Simulation summary

Within PBE+D3(BJ), trigonal Al4TeSe2S [P3m1] (remark: without LO-TO splitting) is found to have a highest phonon wavenumber at q = 0 (without LO–TO splitting) of 461 cm-1. Within DFT-PBE, cubic InAgO [F-43m] (remark: without LO-TO splitting) is found to have a highest phonon wavenumber at q = 0 (without LO–TO splitting) of 110 cm-1. tetragonal KMgP [P4/nmm] was studied in DFT-PBEsol (remark: without LO-TO splitting), where its highest phonon wavenumber at q = 0 (without LO–TO splitting) equals 342 cm-1. Within PET-MAD-S 1.6 (machine-learned potential), LiBiO3 [P21/c] (remark: without LO-TO splitting) is found to have a highest phonon wavenumber at q = 0 (without LO–TO splitting) of 708 cm-1. tetragonal MgLiBi [P4/nmm] was studied in rev-vdW-DF2 (remark: doubtful; without LO-TO splitting), where its highest phonon wavenumber at q = 0 (without LO–TO splitting) equals 317 cm-1. Within DFT-PBEsol, NaLi2H3 [P-3m1] (+2% uniaxial strain along [11-20], other dimensions held) (remark: without LO-TO splitting) is found to have a highest phonon wavenumber at q = 0 (without LO–TO splitting) of 985 cm-1. zinc-blende CdSe [F-43m] (at 4 GPa) was studied in DFT-PBEsol (remark: without LO-TO splitting), where its highest phonon wavenumber at q = 0 (without LO–TO splitting) equals 187 cm-1. In the lab, CdSe (zincblende, F-43m) at ambient pressure shows a zone-centre TO phonon of 169 cm⁻¹ (300 K). tetragonal Zn3S2Se [I-4m2] (-1% (001) biaxial strain) was studied in DFT-PBEsol (remark: without LO-TO splitting), where its highest phonon wavenumber at q = 0 (without LO–TO splitting) equals 326 cm-1. Within PET-OMat-S (machine-learned potential), orthorhombic ordered Ge0.25Si0.75O2 [Immm] (-1.5% (010) biaxial strain) (remark: without LO-TO splitting) is found to have a highest phonon wavenumber at q = 0 (without LO–TO splitting) of 916 cm-1. Within DFT (r2SCAN), tetragonal Tc2Al [I4/mmm] (remark: without LO-TO splitting) is found to have a highest phonon wavenumber at q = 0 (without LO–TO splitting) of 348 cm-1. Within PET-OMat-S (machine-learned potential), tetragonal SrTiO3 [I4/mcm] (+1% uniaxial strain along [001]) (remark: without LO-TO splitting) is found to have a highest phonon wavenumber at q = 0 (without LO–TO splitting) of 785 cm-1. When unstrained SrTiO3 (cubic perovskite, Pm-3m) is measured, the highest zone-centre phonon is 546.1 cm⁻¹ (single crystal, 300 K, FTIR reflectivity). Within DFT-PBEsol, tetragonal LiInO2 (+1.2% (001) biaxial strain) (remark: without LO-TO splitting) is found to have a highest phonon wavenumber at q = 0 (without LO–TO splitting) of 511 cm-1. Within MACE-MPA-0 (machine-learned potential), monoclinic Sr2HfTiO6 [C2/m] (remark: without LO-TO splitting) is found to have a highest phonon wavenumber at q = 0 (without LO–TO splitting) of 793 cm-1. Within PET-OMAD-S (machine-learned potential), wurtzite Si0.5Ge0.5 (uniaxial strain ∥ [11-20]: -4.5%) (remark: without LO-TO splitting) is found to have a highest phonon wavenumber at q = 0 (without LO–TO splitting) of 412 cm-1. When Si0.5Ge0.5 (diamond-type random alloy, Fd-3m) is measured, the highest zone-centre phonon is 490 cm⁻¹ (film, 300 K, Raman scattering). Ge3C [R3m] was studied in GFN1-xTB (tight binding) (remark: without LO-TO splitting), where its highest phonon wavenumber at q = 0 (without LO–TO splitting) equals 509 cm-1. Within DFT-PBEsol, trigonal ordered Cd0.5Zn0.5O [P3m1] (+1% (0001) biaxial strain) (remark: without LO-TO splitting) is found to have a highest phonon wavenumber at q = 0 (without LO–TO splitting) of 525 cm-1.